Simulation summary

PBEsol predicts that ZnSiN₂ (space group R3m) (-0.75% uniaxial deformation along [112̄0]) has a volume of 10.4 Å³ per atom.
LDA (VWN) predicts that IrRu₃ (space group Pmm2) (-1.5% isotropic strain within the (010) plane) has a DOS within ~0.2 eV of E_F of 0.805 states/eV per atom and a mean Fermi speed of 5.903 10⁵ m/s.
PBEsol predicts that ordered In₀.₅Ga₀.₂₅Al₀.₂₅As (space group R3m) has a volume of 25.5 Å³ per atom.
r2SCAN+SOC gives WZrSiN (space group R3m) (under 20 GPa pressure) a DOS within ~0.2 eV of E_F of 0.523 states/eV per atom and a mean Fermi speed of 4.037 10⁵ m/s.
MACE-MPA-0 (machine-learned potential) gives NiPdSi (space group F4̄3m) a volume of 14.7 Å³ per atom.
r2SCAN gives ScLaB₂O₆ (space group R3̄) a calculated density of 4.227 g/cc, a ⟨d_NN⟩ of 1.561 Å, a length of lattice vector a of 4.983 Å, a lattice parameter c of 16.52 Å and an avg. 1NN shell distance (O site) of 1.378 Å.
PET-OMAD-S (machine-learned potential) gives InAl2Sb2As (space group Imm2) a lowest zone-center optical phonon frequency (negative if imaginary) of 51.12 cm-1.
PBE gives Ni₂Al₃ (space group R3̄m) (-1% uniaxial deformation along [0001]) an average lateral strain of 0.328 %.
r2SCAN gives LaSr (space group Cmmm) a DOS within ~0.4 eV of E_F of 1.547 states/eV per atom and a maximum phonon frequency at Γ (simulation cell) of 95.43 cm-1.
HSE06 gives YLaH₆O₆ (space group P6̄) (in the YInH₆O₆ lattice) a calculated minimum direct energy gap of 5.767 eV.
rVV10 predicts that ordered Sr₀.₅Ca₀.₅Te (space group P4/mmm) (remark: doubtful) has a conduction-band effective mass of 0.35 m_e.
PBE+U gives Sn₂TiSiO₈ (space group P3m1) (under 4 GPa pressure) a conduction-band effective mass of 0.84 m_e.
revTPSS gives W₂C (space group P3̄1m) an E_form of -0.07 eV per atom. When W2C (P-3m1) is measured, the formation enthalpy is -26.4 kJ/mol (298 K).
PBEsol predicts that ordered Mg₀.₂₅Cd₀.₅Zn₀.₂₅S (space group P3m1) (+2% uniaxial deformation along [11̄00]) has a conduction-band effective mass of 0.17 m_e.
PET-OMAD-S (machine-learned potential) predicts that HfSiC₂ (space group P3m1) (remark: without LO-TO splitting) has a highest optical phonon frequency at Γ of 847 cm-1.
r2SCAN gives NiFeK₂F₆ (space group Pbam) a calculated E_g sampled on the k-grid (possibly larger than the full-zone gap, set to 0 when less than 0.1 eV) of 0.68 eV.
PBE predicts that MoRb₂O₄ (space group Fd3̄m) has a volume of 20.4 Å³ per atom. As measured, MoRb2O4 (C2/m) has a volume of 20.24 Å³/atom (diffraction).
SevenNet-l3i5 (machine-learned potential) predicts that ordered Mg₂Si₀.₅Ge₀.₅ (space group P4/mmm) has a volume of 21.7 Å³ per atom.
rev-vdW-DF2 predicts that ordered Sn₀.₂₅Ge₀.₇₅S₀.₅Se₀.₅ (space group Pm) (+2.4% uniaxial deformation along [010]) has a calculated minimum direct energy gap of 0.895 eV.
PBEsol gives NiPdLa₄O₈ (space group C2/m) (remark: not the ground state; doubtful: it includes the strain energy of another functional's geometry) an E_form of -2.58 eV per atom.
PBEsol predicts that InNbO4 (space group Cmmm) (+2% biaxial strain in the (001) plane) has a calculated minimum direct energy gap of 1.897 eV.
PBE gives SnGe₂N₄ (space group Imma) (+0.75% isotropic strain within the (001) plane) a distance from tin to the furthest atom in its first coordination sphere of 2.157 Å and an ε_zz (z normal to the (001) plane) of -0.612 %.
PBEsol gives Sn₂Fe₂Ho (space group I4/mmm) a length of lattice vector a of 4.092 Å, a lattice parameter c of 11.75 Å, a calculated density of 8.678 g/cc and a ⟨d_NN⟩ of 2.691 Å.
LDA predicts that Ni₂MnSb (space group P4₂/mmc) (remark: not the ground state) has a calculated density of 9.121 g/cc, a ⟨d_NN⟩ of 2.514 Å, a length of lattice vector a of 6.067 Å and a lattice parameter c of 5.818 Å.